orthorhombic ordered HgS<sub>0.2</sub>Te<sub>0.8</sub> (Imm2, #44), +2% biaxial strain parallel to (010) by DFT (PBEsol) -> average volume per atom 33.4 Å³ per atom
CS2 (Pbcn) by SevenNet-0+D3(BJ) (machine-learned potential) -> average volume per atom 28.9 Å³ per atom
1T-TaTe2 (P-3m1) by rev-vdW-DF2 -> average volume per atom 26.8 Å³ per atom [experiment: TaTe2 (C2/m): volume 26.32 Å³/atom (diffraction)]
orthorhombic Hg<sub>4</sub>RbCsAs<sub>2</sub> (Pmm2, #25) by MACE-MPA-0 (machine-learned potential) -> average volume per atom 35.4 Å³ per atom
tetragonal InAcOS<sub>2</sub> (P4/nmm, #129) by r2SCAN meta-GGA -> average volume per atom 22.4 Å³ per atom
GaNb<sub>2</sub>C MAX phase (P6<sub>3</sub>/mmc, #194) by BEEF-vdW -> average volume per atom 14.6 Å³ per atom
Zn4SSe2Te (Pmm2), at 2 GPa by WC -> average volume per atom 22.7 Å³ per atom
laitakarite (Bi<sub>4</sub>Se<sub>3</sub>) by rVV10 -> average volume per atom 31.9 Å³ per atom [experiment: volume 30.08 Å³/atom (diffraction)]
L12 Pt<sub>3</sub>Ti (Pm-3m, #221), ε_[001] = +0.5%, uniaxial by rMS-RPBEl -> average volume per atom 14.9 Å³ per atom [experiment: unstrained Pt3Ti (Pm-3m): volume 14.80 Å³/atom (diffraction)]
infinite-layer SrCuO2 (P4/mmm), -0.75% uniaxial strain along [001] by HISS -> average volume per atom 12.9 Å³ per atom
tetragonal HfTi<sub>3</sub>CN<sub>3</sub> (P4/mmm, #123) by rVV10 -> average volume per atom 10.6 Å³ per atom
orthorhombic SrH<sub>2</sub>F<sub>4</sub> (Fddd, #70) by DFT (PBEsol) -> average volume per atom 12.3 Å³ per atom
orthorhombic In<sub>2</sub>AgLiSe<sub>4</sub> (Aem2, #39) by DFT (PBEsol) -> average volume per atom 26.7 Å³ per atom
PtPd3P (C2/m), +2% biaxial strain in the (001) plane by r2SCAN meta-GGA -> average volume per atom 15.5 Å³ per atom
LiTlO (Pmmn) by rVV10 -> average volume per atom 17.0 Å³ per atom
β-Lu<sub>2</sub>Si<sub>2</sub>O<sub>7</sub> by r2SCAN meta-GGA -> average volume per atom 12.5 Å³ per atom [experiment: volume 12.51 Å³/atom (293 K, diffraction)]
Ga5As2Sb3 (I-4m2), +2.4% uniaxial strain along [110] by GAM -> average volume per atom 29.1 Å³ per atom
As4Te5 (P21/m), at 0.5 GPa by rev-vdW-DF2 -> average volume per atom 31.2 Å³ per atom
SrEuHg4Sn4 (P4mm) by SevenNet-l3i5 (machine-learned potential) -> average volume per atom 29.2 Å³ per atom
V3S2Te4 (P3m1) by r2SCAN+rVV10 (remark: doubtful) -> average volume per atom 23.7 Å³ per atom
CoPd4 (I4/m), no spin by DFT (PBEsol) -> average volume per atom 13.7 Å³ per atom
monoclinic Al<sub>4</sub>Pt<sub>2</sub>Ir (C2/m, #12) by r2SCAN meta-GGA -> average volume per atom 15.5 Å³ per atom
tetragonal AuRuTa<sub>4</sub> (P4/mmm, #123) by DFT (PBEsol) -> average volume per atom 17.0 Å³ per atom
hexagonal W<sub>2</sub>TiCr<sub>2</sub>N<sub>5</sub> (P-6m2, #187), P-6m2 site ordering, fraction of unlike pairs = 0% by DFT (PBEsol) -> average volume per atom 9.2 Å³ per atom
orthorhombic Zr<sub>2</sub>Si (Pnma, #62) by PET-MAD-S 1.6 (machine-learned potential) -> average volume per atom 19.9 Å³ per atom [experiment: Zr2Si (I4/mcm): volume 19.39 Å³/atom (diffraction)]
tetragonal MoTa<sub>6</sub> (I4/mmm, #139), pressurized to 6 GPa by PET-OMAD-S (machine-learned potential) -> average volume per atom 16.8 Å³ per atom
tetragonal TaHfO<sub>4</sub> (P4/nmm, #129) by r2SCAN meta-GGA -> average volume per atom 10.5 Å³ per atom
L12 SnNi<sub>3</sub>, ε_[001] = +2.4%, uniaxial by DFT (PBEsol) -> average volume per atom 12.5 Å³ per atom [experiment: unstrained SnNi3 (Pm-3m): volume 13.03 Å³/atom (diffraction)]
monoclinic Cd<sub>2</sub>Ag<sub>3</sub>AsO<sub>6</sub> (C2/m, #12) by HSE06 hybrid DFT -> average volume per atom 14.1 Å³ per atom
RuNiCu5Al (Pmm2), at 8 GPa by r2SCAN meta-GGA -> average volume per atom 11.5 Å³ per atom
orthorhombic Sn<sub>2</sub>NiCu<sub>4</sub>Ag (Pmm2, #25) by MACE-MPA-0 (machine-learned potential) -> average volume per atom 15.0 Å³ per atom
orthorhombic ScOF (Pmmn, #59) by rev-vdW-DF2 -> average volume per atom 11.8 Å³ per atom [experiment: ScOF (P21/c): volume 11.46 Å³/atom (diffraction)]